Crystal  Space group  System  Functional  V/N [Å³/atom]  expt.
cubic Ga1 Si1 Ta6  Pm-3, No. 200  -  DFT (LDA)  16.3  -
chalcopyrite MgSiAs2  I-42d, No. 122  -3% (110) biaxial strain  PET-OMat-S+D3(BJ) (machine-learned potential)  22.5  -
La2Au  R-3m  -  vdW-DF3-opt2  32.1  -
tetragonal Ba2 In1 Sr1  P4mm, No. 99  -  DFT-HSE06  50.4  -
orthorhombic Pd1 Si2 Ti2  Immm, No. 71  -  HSE03  14.8  -
orthorhombic Au1 Ta1  Cmme, No. 67  -  DFT-r2SCAN  17.6  -
antiperovskite Li3OBr  Pm-3m, No. 221  -  PET-OMAD-S+D3(BJ) (machine-learned potential)  11.6  volume = 13.35 Å³/atom (diffraction)
tetragonal Cu1 Ge3 Sr1  I4mm, No. 107  -  SOGGA  19.3  -
cubic Al2 Pd1  Fm-3m, No. 225  -  EAM (force field)  18.5  -
rhombohedral Cl6 Sr1 Th1  R-3, No. 148  -  DFT-PBEsol  32.1  -
cubic ordered Mg0.5Cd0.5Sc  Fm-3m, No. 225  -  HSE03  22.5  -
Ti3SnH  Pm-3m  -  MACE-MPA-0 (machine-learned potential)  14.4  -
monoclinic Ag2 Hg1 S1 Sn1 Te3  Cm, No. 8  -  PET-OMat-S (machine-learned potential)  32.3  -
orthorhombic Ir2 Pt1 Rh1  Pmm2, No. 25  -  PET-OMat-S (machine-learned potential)  14.6  -
ZnIn2S2Te2  P1  -  MACE-MPA-0 (machine-learned potential)  30.3  -
trigonal O8 P2 Sr1 Ti1  P-3, No. 147  -  DFT-r2SCAN  12.6  O8 P2 Sr1 Ti1 (C2/c): volume = 12.90 Å³/atom (293 K, diffraction)